When Cu3SbSe4 (space group I-42m) is calculated with r2SCAN, the plasma energy ħω_p (r2SCAN) is 1.79 eV, the electrical resistivity of a square nanowire 8 nm wide at 300 K (r2SCAN) is 116.9 μΩ cm, the phonon-limited resistivity at 77 K from the Ziman formula (r2SCAN) is 14.20 μΩ cm, the temperature coefficient of resistivity (TCR) due to electron-phonon scattering at 300 K, calculated with r2SCAN is 0.35 % per K, the Drude mean free time of electrons at 300 K from the r2SCAN functional is 20.4 fs and the ρ_max/ρ_min over crystal directions in r2SCAN is 1.49. When Ni3In2S2 (space group R-3m) is calculated with r2SCAN, the plasma energy ħω_p (r2SCAN) is 3.25 eV, the electrical resistivity of a square nanowire 8 nm wide at 300 K (r2SCAN) is 39.7 μΩ cm, the phonon-limited resistivity at 77 K from the Ziman formula (r2SCAN) is 3.78 μΩ cm, the temperature coefficient of resistivity (TCR) due to electron-phonon scattering at 300 K, calculated with r2SCAN is 0.38 % per K, the Drude relaxation time at 300 K is 18.4 fs and the ρ_max/ρ_min over crystal directions in r2SCAN is 2.27. We ran r2SCAN on NbSiSb (space group P4/nmm) and found that its plasma energy ħω_p (r2SCAN) is 2.39 eV, its electrical resistivity of a square nanowire 8 nm wide at 300 K (r2SCAN) is 68.8 μΩ cm, its phonon-limited resistivity at 77 K from the Ziman formula (r2SCAN) is 2.13 μΩ cm, its temperature coefficient of resistivity (TCR) due to electron-phonon scattering at 300 K, calculated with r2SCAN is 0.39 % per K, its Drude mean free time of electrons at 300 K from the r2SCAN functional is 45.7 fs and its ρ_max/ρ_min over crystal directions in r2SCAN is 1.34. We ran r2SCAN on BaAg6As2 (space group P4/mmm) and found that its plasma energy ħω_p (r2SCAN) is 4.45 eV, its electrical resistivity of a square nanowire 8 nm wide at 300 K (r2SCAN) is 48.0 μΩ cm, its phonon-limited resistivity at 77 K from the Ziman formula (r2SCAN) is 8.49 μΩ cm, its temperature coefficient of resistivity (TCR) due to electron-phonon scattering at 300 K, calculated with r2SCAN is 0.339 % per K, its Drude mean free time of electrons at 300 K from the r2SCAN functional is 6.7 fs and its ρ_max/ρ_min over crystal directions in r2SCAN is 1.03. We ran r2SCAN on Ba2AuH4 (space group I4/mmm) and found that its plasma energy ħω_p (r2SCAN) is 2.56 eV, its electrical resistivity of a square nanowire 8 nm wide at 300 K (r2SCAN) is 41.0 μΩ cm, its phonon-limited resistivity at 77 K from the Ziman formula (r2SCAN) is 4.84 μΩ cm, its temperature coefficient of resistivity (TCR) due to electron-phonon scattering at 300 K, calculated with r2SCAN is 0.449 % per K, its Drude mean free time of electrons at 300 K from the r2SCAN functional is 27.8 fs and its ρ_max/ρ_min over crystal directions in r2SCAN is 3.84. We ran r2SCAN on Ta3Sb (space group Pm-3n) and found that its plasma energy ħω_p (r2SCAN) is 2.55 eV, its electrical resistivity of a square nanowire 8 nm wide at 300 K (r2SCAN) is 91.7 μΩ cm, its phonon-limited resistivity at 77 K from the Ziman formula (r2SCAN) is 10.96 μΩ cm, its temperature coefficient of resistivity (TCR) due to electron-phonon scattering at 300 K, calculated with r2SCAN is 0.35 % per K, its Drude relaxation time at 300 K is 11.8 fs and its ρ_max/ρ_min over crystal directions in r2SCAN is 1. When RhSb (space group Pnma) is calculated with r2SCAN, the plasma energy ħω_p (r2SCAN) is 3.58 eV, the electrical resistivity of a square nanowire 8 nm wide at 300 K (r2SCAN) is 46.0 μΩ cm, the phonon-limited resistivity at 77 K from the Ziman formula (r2SCAN) is 5.48 μΩ cm, the temperature coefficient of resistivity (TCR) due to electron-phonon scattering at 300 K, calculated with r2SCAN is 0.354 % per K, the Drude mean free time of electrons at 300 K from the r2SCAN functional is 12.1 fs and the electrical resistivity anisotropy ratio (max/min) is 1.65. When SrNiSi3 (space group I4mm) is calculated with r2SCAN, the plasma energy ħω_p (r2SCAN) is 4.86 eV, the electrical resistivity of a square nanowire 8 nm wide at 300 K (r2SCAN) is 29.3 μΩ cm, the phonon-limited electrical resistivity at 77 K from the Ziman formula is 2.07 μΩ cm, the temperature coefficient of resistivity (TCR) due to electron-phonon scattering at 300 K, calculated with r2SCAN is 0.39 % per K, the Drude mean free time of electrons at 300 K from the r2SCAN functional is 10.4 fs and the ρ_max/ρ_min over crystal directions in r2SCAN is 1.9. We ran r2SCAN on Sc2RuIn (space group P4/mmm) and found that its plasma energy ħω_p (r2SCAN) is 4.32 eV, its electrical resistivity of a square nanowire 8 nm wide at 300 K (r2SCAN) is 15.8 μΩ cm, its phonon-limited resistivity at 77 K from the Ziman formula (r2SCAN) is 2.21 μΩ cm, its temperature coefficient of resistivity (TCR) due to electron-phonon scattering at 300 K, calculated with r2SCAN is 0.36 % per K, its Drude mean free time of electrons at 300 K from the r2SCAN functional is 19.4 fs and its electrical resistivity anisotropy ratio (max/min) is 2.05. When delta-YH2 (space group Fm-3m) is calculated with r2SCAN, the plasma energy ħω_p (r2SCAN) is 4.75 eV, the electrical resistivity of a square nanowire 8 nm wide at 300 K (r2SCAN) is 26.8 μΩ cm, the phonon-limited electrical resistivity at 77 K from the Ziman formula is 2.08 μΩ cm, the temperature coefficient of resistivity (TCR) due to electron-phonon scattering at 300 K, calculated with r2SCAN is 0.415 % per K, the Drude mean free time of electrons at 300 K from the r2SCAN functional is 13.6 fs and the ρ_max/ρ_min over crystal directions in r2SCAN is 1. Experimentally, YH2 (Fm-3m) has a plasma energy of 4.45 eV (film, ellipsometry). We ran r2SCAN on NiAs-type TiAs (space group P6_3/mmc) and found that its plasma energy ħω_p (r2SCAN) is 3.48 eV, its electrical resistivity of a square nanowire 8 nm wide at 300 K (r2SCAN) is 27.5 μΩ cm, its phonon-limited resistivity at 77 K from the Ziman formula (r2SCAN) is 4.01 μΩ cm, its temperature coefficient of resistivity (TCR) due to electron-phonon scattering at 300 K, calculated with r2SCAN is 0.38 % per K, its Drude mean free time of electrons at 300 K from the r2SCAN functional is 12.2 fs and its electrical resistivity anisotropy ratio (max/min) is 2.32. We ran r2SCAN on HoScB4 (space group P6/mmm) and found that its plasma energy ħω_p (r2SCAN) is 5.24 eV, its electrical resistivity of a square nanowire 8 nm wide at 300 K (r2SCAN) is 22.3 μΩ cm, its phonon-limited resistivity at 77 K from the Ziman formula (r2SCAN) is 0.89 μΩ cm, its temperature coefficient of the phonon-limited resistivity at 300 K is 0.50 % per K, its Drude mean free time of electrons at 300 K from the r2SCAN functional is 14.3 fs and its ρ_max/ρ_min over crystal directions in r2SCAN is 1.33. We ran r2SCAN on SrAg5 (space group P6/mmm) and found that its plasma energy ħω_p (r2SCAN) is 6.52 eV, its electrical resistivity of a square nanowire 8 nm wide at 300 K (r2SCAN) is 12.4 μΩ cm, its phonon-limited resistivity at 77 K from the Ziman formula (r2SCAN) is 1.71 μΩ cm, its temperature coefficient of resistivity (TCR) due to electron-phonon scattering at 300 K, calculated with r2SCAN is 0.34 % per K, its Drude relaxation time at 300 K is 14.8 fs and its ρ_max/ρ_min over crystal directions in r2SCAN is 2.32. When HfMoP (space group P-62m) is calculated with r2SCAN, the plasma energy ħω_p (r2SCAN) is 2.62 eV, the phonon-limited resistivity at 77 K from the Ziman formula (r2SCAN) is 5.49 μΩ cm, the temperature coefficient of resistivity (TCR) due to electron-phonon scattering at 300 K, calculated with r2SCAN is 0.38 % per K, the Drude mean free time of electrons at 300 K from the r2SCAN functional is 16.3 fs, the electrical resistivity anisotropy ratio (max/min) is 2.47 and the ρ_ph(300 K) along the most conductive axis is 26.35 μΩ cm. We ran r2SCAN on L12 TaIr3 (space group Pm-3m) and found that its plasma energy ħω_p (r2SCAN) is 5.38 eV, its electrical resistivity of a square nanowire 8 nm wide at 300 K (r2SCAN) is 25.3 μΩ cm, its phonon-limited resistivity at 77 K from the Ziman formula (r2SCAN) is 1.13 μΩ cm, its temperature coefficient of resistivity (TCR) due to electron-phonon scattering at 300 K, calculated with r2SCAN is 0.36 % per K, its Drude mean free time of electrons at 300 K from the r2SCAN functional is 21.8 fs and its ρ_max/ρ_min over crystal directions in r2SCAN is 1. When SrPdAs (space group P6_3/mmc) is calculated with r2SCAN, the plasma energy ħω_p (r2SCAN) is 4.65 eV, the electrical resistivity of a square nanowire 8 nm wide at 300 K (r2SCAN) is 30.5 μΩ cm, the phonon-limited resistivity at 77 K from the Ziman formula (r2SCAN) is 6.23 μΩ cm, the temperature coefficient of resistivity (TCR) due to electron-phonon scattering at 300 K, calculated with r2SCAN is 0.35 % per K, the Drude mean free time of electrons at 300 K from the r2SCAN functional is 7.2 fs and the ρ_max/ρ_min over crystal directions in r2SCAN is 24.06.